Computed values

Fe1 Ir1 Mn2 (Fm-3m), neutral iridium antisite on the manganese site (IrMn), relative to the pure elements, supercell of 32 atoms by PET-OMat-S (machine-learned potential) -> defect formation energy 0.78 eV
Ag1 Al2 Cu1 (P4mm) by PBE (remark: doubtful) -> density of states within about 0.4 eV of the Fermi level 0.394 states/eV per atom
TaNb2Al9 (Immm) by TPSS -> density of states within about 0.4 eV of the Fermi level 0.175 states/eV per atom
gold(I) bromide (AuBr) (P4₂/ncm), cadmium incorporated on the gold sublattice (CdAu), 12.5% Cd doping, +1.2% biaxial strain in the (001) plane by PBE0 (remark: doubtful) -> net spin moment of the cell 0.500 μB, largest spin moment on one atom 0.128 μB
cadmium telluride (CdTe), mercury incorporated on the cadmium sublattice (HgCd), 1 of 16 replaced by PBEsol+D3 (remark: doubtful: it includes the strain energy of another functional's geometry) -> substitution energy 0.49 eV
HfZrS2Se2 (C2/m), sheet, 2 layers by HSE06@PBE -> calculated band gap 1.22 eV
C1 In1 N3 Zr3 (P4/mmm) by PET-OMat-S (machine-learned potential) -> volume 12.6 Å³ per atom
Ag1 Cl5 Li4 (I4/mmm), (100) face, 3.7 Å thin film by PBEsol -> surface energy 0.35 J/m²
rhombohedral Sb2Se3 (R-3m), sheet, 2 layers by LDA -> electron affinity 5.07 eV [observed: Sb2Se3 (Pnma): electron affinity = 4.15 eV]
I1 Mo1 P1 (P6₃mc), nanosheet, thickness 1 layer by LDA (remark: doubtful) -> work function 3.57 eV
As1 Ga6 P3 Sb2 (Pm), neutral antimony antisite on the phosphorus site (SbP) (site 3 of 3), supercell of 24 atoms by PBEsol -> mean outward shift of the defect site's first shell of neighbours 0.172 Å, largest shift of a host atom 0.224 Å
Al3 As7 Ga4 (R3m), cadmium incorporated on the aluminum sublattice (CdAl) (site 2 of 3), 1 of 9 replaced by MACE-MPA-0 (machine-learned potential) -> substitution energy 1.17 eV
As1 Ga1 In1 N1 (P3m1), (11-20) face, 7.4 Å thin film by PBE -> calculated band gap 0.31 eV
Co1 Pt1 (R-3m) by LDA -> volume 12.8 Å³ per atom [observed: Co1 Pt1 (P4/mmm): volume = 13.34 Å³/atom (diffraction)]
CaHfO2F2 (R3m) by SevenNet-l3i5 (machine-learned potential) -> lowest optical phonon at the zone centre (negative if imaginary) 115.9 cm⁻¹
Nb1 S1 Se1 (R3m), nanosheet, 3 layers thick by rev-vdW-DF2 (remark: doubtful) -> work function 5.85 eV
Al2 As3 B1 (P3m1) by PBE0@PBE -> calculated widest gap near the Fermi level 1.856 eV, calculated gap between filled and empty levels 1.856 eV
Al1 As1 Bi1 Ga1 (R3m), (11-20) face, 4.3 Å thin film by PBE+D3(BJ) -> surface energy 0.49 J/m²
InAl3GaSb5 (Pm) by B3LYP (remark: doubtful: it includes the strain energy of another functional's geometry) -> energy of mixing from InGa4Sb5 and InAl4Sb5 in the R3m structure 0.904 meV/atom
Al2 Ga2 In1 Sb5 (R3m), (11-20) face, 4.4 Å thin film by PBE -> calculated smallest direct gap 1.370 eV
Bi1 Br1 In1 P1, sulfur incorporated on the bromine sublattice (SBr) in a sheet, with 25% sulfur and +2% equibiaxial strain in the sheet plane by WC (remark: doubtful) -> work function 5.38 eV
A15 Ta₃Sn, titanium incorporated on the tantalum sublattice (TiTa), 1 of 24 replaced by PBE -> substitution energy -0.26 eV
Ge1 N4 Si2 (P2₁/m), (010) face, 7.4 Å thin film by HSE06@PBE -> calculated band gap 2.34 eV
zirconium diarsenide (ZrAs₂) (Pnma), neutral arsenic vacancy defect (VAs) (8-fold site), supercell of 24 atoms by r2SCAN -> mean outward shift of the defect site's first shell of neighbours -0.062 Å, largest shift of a host atom 0.192 Å